Compound  Symmetry  System  Functional  Remark  VBM depth below vacuum [eV]  experiment
BiSbSeTe2  C2/m, No. 12  sheet, layer count 1  PBE+D3(BJ)  -  5.09  -
AlAgCl4  C2/m, No. 12  sheet, layer count 1  LDA  -  6.61  -
Bi4S3Te3  Cm, No. 8  (010) surface, 8.4-Å-thick slab  r²SCAN  -  5.03  -
Mg3NP  Pnma  (100) surface, 8.9 Å film  LDA  -  3.26  -
wurtzite MgTe  -  (10-10) surface, 4.0-Å-thick slab  PBE+D3(BJ)  -  5.82  -
Ta2O5  Cmmm  (010) surface, 13.0 Å film  GGA-PBEsol  -  5.65  -
villiaumite (NaF)  -  (001) surface, 11.3-Å-thick slab  HSE06@PBE  -  8.66  -
InGaSe2  P-3m1  sheet, 3 layers  PBE+D3(BJ)  doubtful  5.54  -
AlAgTe2  R-3m, No. 166  (11-20) surface, 8.2-Å-thick slab  GGA-PBE  -  5.54  -
MoWSe4  Pm, No. 6  sheet, 4-layer-thick film  r2SCAN+rVV10  doubtful  5.17  -
ZnMgSe2  P3m1, No. 156  (11-20) surface, 4.1-Å-thick slab  PBE0@PBE  -  7.32  -
GaIn4Sb5  I-4m2, No. 119  (100) surface, 4.6-Å-thick slab  r²SCAN  -  4.97  -
GeZrO4  Cmmm  (100) surface, 6.5 Å film  r²SCAN  -  8.30  -
baddeleyite TiO2  -  (100) surface, 4.7-Å-thick slab  r²SCAN  -  7.97  TiO2 (phase not stated): ionisation energy = 7.3 eV
InGaSb2  P3m1  (11-20) surface, 6.7 Å film  HSEsol  -  5.34  -
HfO2  Pca21, No. 29  (100) surface, 5.3-Å-thick slab  GGA-PBE  -  7.24  -
romarchite (SnO)  -  sheet, 5-layer-thick film  r2SCAN+D3(BJ)  -  4.27  SnO (P4/nmm): ionisation energy = 4.65 eV (film, p-type, measured in air, photoelectron spectroscopy in air)
ScCl3  R-3, No. 148  sheet, 4-layer-thick film  rVV10  -  8.13  -
BiMgK  P4/nmm, No. 129  (100) surface, 4.9-Å-thick slab  BLYP  -  2.44  -
wurtzite InSb  -  (10-10) surface, 15.9-Å-thick slab  GGA-PBEsol  -  4.52  InSb (F-43m): ionisation energy = 4.77 eV (photothreshold)
Zn2AsBr  R3m, No. 160  (11-20) surface, 6.1-Å-thick slab  r2SCAN+rVV10  -  5.66  -
rutile GeO2  P42/mnm, No. 136  (100) surface, 8.9-Å-thick slab  HSE06  -  9.80  -
MgBeO2  P3m1, No. 156  (11-20) surface, 6.1-Å-thick slab  GGA-PBE  -  5.60  -
chalcopyrite GaCuSe2  I-42d, No. 122  (110) surface, 10.0-Å-thick slab  r2SCAN+D3(BJ)  -  5.30  -
4H-SiC  P63mc  (10-10) surface, 10.7 Å film, hydrogen-capped  HSE06  -  5.59  -
SiO2  Pna21, No. 33  (100) surface, 5.1-Å-thick slab  GGA-PBEsol  -  8.40  SiO2 (amorphous): ionisation energy = 9.4 eV
CdCl2  Pnnm, No. 58  (001) surface, 3.9-Å-thick slab  GGA-PBEsol  -  7.85  -
antifluorite Li2Se  -  (111) surface, 10.3-Å-thick slab  PBE+D3  -  4.54  -
Al2PAs  Pmn21, No. 31  (100) surface, 9.9-Å-thick slab  LDA  -  5.69  -
TiGeO4  Cmmm, No. 65  (010) surface, 9.8-Å-thick slab  r²SCAN  -  7.78  -
SnCaO3  R-3, No. 148  (0001) surface, 5.1-Å-thick slab  GGA-PBEsol  -  4.00  SnCaO3 (Pnma): ionisation energy = 8.305 eV (film, 12 nm, in situ UPS)
Zn3Cd2S5  R3m, No. 160  (11-20) surface, 5.9-Å-thick slab  PBE+D3(BJ)  -  6.07  -